| crystal | symmetry | system | theory | remark | result | observed |
|---|---|---|---|---|---|---|
| orthorhombic Co3 Ir1 Ru1 (010) | Imm2, no. 44 | 3.5 Å film | DFT (PBEsol) | - | surface formation energy 3.02 J/m^2 | - |
| tetragonal Au1 Ir1 Ti4 | P4/mmm, no. 123 | - | hybrid DFT (HSE06) | - | N(E) within ~0.2 eV of E_F 0.325 states/eV per atom | - |
| Mo1 Ta1 W2 | - | (010) thin film, about 11 Å thick (on the ordered crystal's own axes), with Ti for the outermost Mo | DFT-LDA | - | N(E) within ~0.2 eV of E_F 0.782 states/eV per atom | - |
| monoclinic ordered Cs2Te2.5Se0.5 | Cm, no. 8 | - | DFT (PBEsol) | - | theoretical band gap E_g 0.37 eV | - |
| CaAg2Cu9 | C2/m | neutral Ag-on-Cu antisite (site 1 of 3), 36-atom cell | DFT (r2SCAN) | - | mean radial shift ⟨Δr⟩ of the defect's first neighbours (negative if inward) 0.083 Å; maximum change in position of a host atom 0.089 Å | - |
| MgTiF6 | R-3 | - | DFT (r2SCAN) | - | theoretical max. energy gap near E_F 5.193 eV; theoretical HOMO-LUMO energy gap ΔE_HL 5.193 eV | - |
| In2 Rh2 Sn1 | - | (10-10) thin film, about 8 Å thick (on the ordered crystal's own axes) | hybrid DFT (HSE06) | - | N(E) within ~0.2 eV of E_F 0.396 states/eV per atom | - |
| BeLa3CrS7 | P63 | neutral S vacancy (site 3 of 3), 24-atom cell | DFT (PBEsol) | not the ground state; doubtful: the moment doesn't fit the electron count, so bands are partly filled on this k-mesh | net spin magnetic moment per cell 7.5 μ_B; maximum site-projected spin moment 3.141 μ_B | - |
| rhombohedral Cr7 V6 | R-3m, no. 166 | - | mBEEF | - | N(E) within ~0.4 eV of E_F 1.026 states/eV per atom | - |
| orthorhombic ordered CrSeCl0.5I0.5 | Pmm2, no. 25 | free-standing 2D crystal, 1 layer | rVV10 | - | cleaving energy 0.33 J/m^2 | - |
| 2H delafossite AgAlO2 | - | - | hybrid DFT (HSE06) | - | theoretical band gap E_g 2.88 eV | AgAlO2 (Pna21): band gap = 2.95 eV (powder) |
| BaPbSn2O6 | Pmm2 | La substituting for Ba, 1 in 4 | r2SCAN+rVV10 | - | substitutional energy -0.63 eV | - |